How well do first-principles methods describe Hg2PO3F (Ibam)?

Volume. Calculations give 17.28 Å³/atom with r2SCAN+rVV10 and 17.77 Å³/atom with r²SCAN. Measurements give 17.48 Å³/atom (298 K, diffraction).